crystal  space group  system  observed  theory  remark  result
Nb4WC2N3  P-6m2  Bi_W center, substituted fraction x = 1/4  -  r²SCAN  -  lattice constant a 3.003 Å; lattice constant c 14.38 Å; mean distance from the doped site to its 6 nearest neighbours 2.386 Å; change in volume per atom 2.482 %
Ga2Al2AsSb3  Pmm2  Si_Ga center (next to 2 As and 2 Sb), substituted fraction x = 1/8  -  GGA-PBEsol  -  theoretical gap between filled and empty levels 0.000 eV
Mg2GeO4 (magnesium orthogermanate)  P-3m1  -  Mg2GeO4 (Pnma): bulk modulus 124.6 GPa (powder, synchrotron XRD in a diamond-anvil cell)  GGA-PBEsol  -  bulk modulus 113 GPa
InAl3As4  P3m1  neutral As vacancy (site 2 of 4), 32-atom cell, from the pure elements  -  r²SCAN  -  defect formation energy 3.92 eV
AuCuF6  R-3  -  -  PET-MAD-S 1.6+D3(BJ) (machine-learned potential)  -  lowest optical phonon at the zone centre (negative if imaginary) 96.09 cm⁻¹
Y2Pd9Te  P4/mmm  Bi_Y center, substituted fraction x = 1/4  -  HISS  -  density of states within about 0.4 eV of the Fermi level 0.319 states/eV per atom
FeNiZn2  P4/mmm  (110) face, 5.5 Å thick layer  -  LDA  -  net moment 0.56 μB/atom
monoclinic yttrium orthoniobate  -  Sn_Nb center, substituted fraction x = 1/4  undoped YNbO4 (monoclinic fergusonite, C2/c): band gap 4.55 eV (powder, UV-vis diffuse reflectance)  r2SCAN+rVV10  -  theoretical widest gap near the Fermi level 4.013 eV; theoretical gap between filled and empty levels 0.000 eV
Cu3SiTe4  I-42m  Co_Cu center (site 2 of 2), substituted fraction x = 1/12  -  GGA-PBEsol  -  density of states within about 0.4 eV of the Fermi level 0.425 states/eV per atom; spin polarisation near the Fermi level -1.42 %; net spin moment of the cell 1.854 μB; largest spin moment on one atom 1.477 μB
GeSi6  R-3m  Al_Ge center, substituted fraction x = 1/8  -  r²SCAN  -  lattice constant a 3.871 Å; lattice constant c 66.52 Å; mean distance from the doped site to its 4 nearest neighbours 2.428 Å; change in volume per atom 0.308 %
Ag3Te  P6_3/mmc  (0001) face, 9.5 Å thick layer  -  GGA-PBEsol  -  surface energy 0.62 J/m2
MgPdAuZn  F-43m  (110) face, 6.6 Å thick layer  -  GGA-PBEsol  -  work function 4.42 eV
cristobalite-type germanium(IV) oxide  P4_12_12  Ag_Ge center, substituted fraction x = 1/8  -  GGA-PBEsol  -  substitution energy 7.51 eV
GaSb (gallium(III) antimonide)  P4_2/mnm  -  GaSb (zinc blende, F-43m): band gap 0.73 eV (300 K, direct)  HSE  -  theoretical band gap 0.71 eV
Fe2GeO5  Cmcm  (001) face, 14.2 Å thick layer  -  r²SCAN  -  ionization energy 6.46 eV
SrMg3La2  P4/mmm  -  -  GGA-PBEsol  -  density of states within about 0.2 eV of the Fermi level 0.887 states/eV per atom
LaNi2O4  C2/c  Y_La center, substituted fraction x = 1/4  -  N12  doubtful: it includes the strain energy of another functional's geometry  substitution energy -0.22 eV
InAl4BAs6  P3m1  -  -  GGA-PBEsol  -  theoretical gap between filled and empty levels 0.000 eV
RuPtO4  P2_1/c  (010) face, 4.5 Å thick layer  -  GGA-PBEsol  -  surface energy 1.53 J/m2
HfSn2S4Se2  C2/m  2D form, 1L  -  r2SCAN+rVV10  -  theoretical smallest direct gap 1.212 eV
UHg2  P6/mmm  (10-11) face, 9.8 Å thick layer  -  MS-B86bl  -  net moment 0.65 μB/atom
Cu2CoBr4  I-42m  (101) surface, 9.9 Å film  -  r2SCAN+rVV10  -  electron affinity 4.60 eV
Ga2PBi  I-42d  neutral V_P center, 32 atoms per supercell  -  r²SCAN  -  mean outward shift of the defect site's first shell of neighbours -0.345 Å; largest shift of a host atom 0.466 Å
Ta2Se3  P2_1/m  (110) face, 11.9 Å thick layer  -  GGA-PBEsol  -  density of states within about 0.2 eV of the Fermi level 0.340 states/eV per atom
Mg2La3In  C2/m  Hg substituting for In, 1 in 4  -  vdW-DF3-opt1  doubtful: it includes the strain energy of another functional's geometry  substitution energy 0.03 eV
Cs2PtI2Br2  Pmm2  -  -  PET-OMat-S (machine-learned potential)  -  shear modulus (Hill average) 4.26 GPa; Young's modulus (Hill average) 10.64 GPa; highest zone-centre vibration of the computed cell 197.7 cm⁻¹; Poisson's ratio (Hill average) 0.251; longitudinal speed of sound in a polycrystal 1.743 km/s; transverse speed of sound in a polycrystal 1.006 km/s
Sr2BiI  R-3m  (11-20) surface, 9.7 Å film  -  HSE  -  mean distance to the nearest neighbour 3.290 Å; distance between the film's outermost nuclei 7.885 Å; shortest distance between two atoms 3.222 Å
RbGaP  C2/m  neutral V_Ga center, 36 atoms per supercell  -  HSE  -  theoretical widest gap near the Fermi level 0.683 eV; theoretical gap between filled and empty levels 0.000 eV
K6InTe4Cl  P63mc  I substituting for Te (4-fold site), 1 in 8  -  PET-OMat-S+D3(BJ) (machine-learned potential)  -  substitution energy -0.35 eV
U2ReAl3  P63/mmc  -  -  SevenNet-0 (machine-learned potential)  -  highest zone-centre vibration of the computed cell 401.5 cm⁻¹
CaInAlF6  P312  -  -  HSEsol  -  theoretical widest gap near the Fermi level 5.123 eV; theoretical gap between filled and empty levels 5.123 eV
K2PdNiH6  P-3m1  (11-20) surface, 8.4 Å film  -  HSE  doubtful: it includes the strain energy of another functional's geometry  surface energy 0.33 J/m2